When RbCsMgBrCl₃ [I4mm, No. 107] (+3% biaxial strain in the (001) plane, other dimensions held) is calculated with PBEsol+D3(BJ)+SOC, the calculated direct gap Eg,dir is 4.487 eV.

We ran SCAN+rVV10 on PdPt₃Al₈ [Pm3̄m, No. 221] and found that its mean atomic volume is 16.7 Å3/atom.

We ran r2SCAN on ZnO [F-43m] (+3% uniaxial strain along [001]) and found that its mean atomic volume is 11.9 Å3/atom. Experiment gives unstrained ZnO (P63mc) a volume of 11.90 Å³/atom (293 K, diffraction).

We ran GW (G0W0@r2SCAN) on Au₂CrInO₄ [C2/m, No. 12] (remark: not the ground state; doubtful) and found that its calculated bandgap is 1.12 eV.